monoclinic ordered Ga0.5Al1.5O3 (Cm), -0.8% strain applied along the [001] axis; PW91; average volume per atom 10.0 Å³ per atom
monoclinic ordered Sn0.5Si0.5O2 (P21/c), +2% strain applied along the [100] axis; PBEsol; hole eff. mass (directional harmonic avg.) 1.419 mₑ; strain energy Es 2.740 meV atom⁻¹; σ (uniaxial, tension positive) 4.712 GPa
Nb5C2N3 (R-3m), +1% biaxial strain in the (10-10) plane, other dimensions held; PBE; strain energy Es 4.411 meV atom⁻¹; direction-averaged in-plane stress σip (positive for tension) 6.519 GPa
trigonal Mg4Sn3SiAs8 (P3m1); MS2; N(E) within ~0.4 eV of EF 0.108 states/eV per atom
hexagonal rhenium nitride (Re2N) (P63/mmc); PET-MAD-S 1.6 (machine-learned potential); average volume per atom 11.4 Å³ per atom
orthorhombic strontium ruthenium oxide (SrRuO3) (Cmcm); PBE; formation energy from the elements -1.77 eV/atom
hexagonal CsLiSO4 (P63); MACE-MPA-0 (machine-learned potential); formation energy from the elements -2.05 eV/atom
InGaP2 (P3m1); PET-MAD-S 1.6+D3(BJ) (machine-learned potential) (remark: without LO-TO splitting); top zone-centre optical mode 360 cm^-1 [experiment: InGaP2 (alloy, F-43m): highest zone-centre phonon = 372 cm⁻¹ (infrared transmission)]
orthorhombic SnHfSiO6 (P2221), P2221 atomic arrangement with 0% mixed pairs; PBE; energy per atom referenced to the P2 atomic arrangement 7.714 meV atom⁻¹
trigonal Mg4As2O9 (P-3c1); PBE; electron effective mass 0.37 mₑ
hexagonal intermetallic Ti6GaPb (P-6m2); PBEsol (remark: doubtful: it includes the strain energy of another functional's geometry); formation energy from the elements -0.18 eV/atom
tetragonal Cs2Pb2Cl3Br3 (P-4m2), pressure: 4 GPa; r²SCAN; calculated band-gap energy 1.58 eV [experiment: CsPbBr1.5Cl1.5 (alloy, Pnma) at ambient pressure: band gap = 2.6 eV (diffuse reflectance)]
monoclinic intermetallic Zr2TaCo3 (Cm); WC; N(E) within ~0.4 eV of EF 0.982 states/eV per atom; spin polarization near the Fermi level -13.38 %; maximum atom-resolved spin moment 1.067 μB
Sr2ZrTiO6 (P4mm); B3LYP; calculated band-gap energy 4.35 eV
monoclinic cadmium manganese zinc telluride (Cd2MnZnTe4) (Cm), +1% strain applied along the [100] axis; PBEsol; net magnetic moment μ 0.62 μB per atom
monoclinic intermetallic Co2Pt3Ni (C2/m); PBEsol; minimum distance from Co to its nearest neighbors 2.551 Å; longest Co bond length in the first coordination shell 2.736 Å
tetragonal lutetium scandium aluminum oxide (Lu2ScAlO6) (I4/m), pressure: 16 GPa; r²SCAN; lattice parameter a 5.214 Å; unit-cell parameter c 7.507 Å; volumetric mass density 8.427 g/cm3; ⟨dNN⟩ 1.926 Å; minimum distance from O to its nearest neighbors 1.792 Å; longest O bond length in the first coordination shell 2.271 Å
rhombohedral gallium scandium oxide (GaScO3) (R-3c); PBE; hole eff. mass (directional harmonic avg.) 0.950 mₑ; Hill shear modulus 68.36 GPa; Young's modulus (Voigt–Reuss–Hill average) 176.9 GPa; stiffness matrix element C11 291.1 GPa; stiffness matrix element C12 139.9 GPa
trigonal K3NaTe2O6 (P-3); optB88-vdW; electron effective mass 1.20 mₑ
orthorhombic tin oxide (SnO) (Pmn21), +2% strain applied along the [001] axis; HSE06+D3(BJ); calculated band-gap energy 2.00 eV [experiment: unstrained SnO (P4/nmm): band gap = 0.7 eV]
rhombohedral As8Te9 (R-3m); PBE+D3(BJ); average volume per atom 26.1 Å³ per atom
monoclinic TiHfGe2Si2 (C2), constrained to the TiTaGe2Si2 lattice; optB88-vdW; calculated band-gap energy 0.00 eV
monoclinic niobium arsenide (NbAs2) (C2/m), initialized in the C2 phase; BLYP; total-energy difference E − E_C2/m 0.00 meV atom⁻¹
rhombohedral intermetallic NbMo (R-3m); PBEsol; N(E) within ~0.2 eV of EF 0.861 states/eV per atom; average Fermi velocity 6.047 10⁵ m/s